## Ba2TiPbO6 [Amm2]
r²SCAN results
volume per atom: 14.6 Å³ per atom

## wurtzite CdO
DFT-LDA results
remark: without LO-TO splitting
top zone-centre optical mode: 446 cm⁻¹
experiment: CdO (rocksalt, Fm-3m): highest zone-centre phonon 262 cm⁻¹ (infrared measurements)

## Ba2PdAuP2 [P-6m2], at 6 GPa
MACE-MPA-0 (machine-learned potential) results
min. optical phonon freq. at Γ (imag. as negative): 71.79 cm⁻¹

## CaNi4S2O6 [P-3m1]
PBEsol+DMFT results
calculated bandgap energy: 0.00 eV